Al1 Au1 Se4 Si1 [I-4]; HSE06; calculated minimum direct band gap 2.62 eV; calculated band gap including spin-orbit coupling 2.38 eV
wurtzite LiF [P63mc]; PBE0; calculated minimum direct band gap 10.72 eV; mass density 2.16 g/cm3; vs experiment: LiF (Fm-3m): band gap 13.6 eV (direct, at zone centre); LiF (cubic, Fm-3m): density 2.64 g/cm³ (298 K)
Cl2 H1 Li1 [Pmn2_1]; HSE06; calculated minimum direct band gap 7.51 eV
CsAu [Pnma]; HSE06; calculated minimum direct band gap 0.85 eV
Cu1 Li1 S1 [P6_3/mmc]; HSE06; calculated minimum direct band gap 2.15 eV
Cl6 Mg1 Zr1 [Fm-3m]; HSE06; calculated minimum direct band gap 4.35 eV
Cu2 Hg1 I4 [I-4]; HSE06; calculated minimum direct band gap 1.74 eV; vs experiment: Cu2 Hg1 I4 (I-42m): band gap 1.96 eV (film, optical measurement)
La3ONSe2 [C2/m]; HSE06; calculated minimum direct band gap 2.86 eV; mass density 5.90 g/cm3; energy relative to the most stable decomposition products 6 meV per atom
Ag1 K1 Se1 [P4/nmm]; HSE06; calculated minimum direct band gap 1.37 eV; mass density 4.72 g/cm3; energy relative to the most stable decomposition products 25 meV per atom; vs experiment: density 4.84 g/cm³ (PbFCl type, X-ray density, X-ray diffraction)
N2 Na1 Nb1 [Pna2_1]; HSE06; calculated minimum direct band gap 3.64 eV
Br1 Cl1 S3 [Pc]; HSE06; calculated minimum direct band gap 2.76 eV
Ge1 Li2 O5 Si1 [Cm]; HSE06; calculated minimum direct band gap 5.67 eV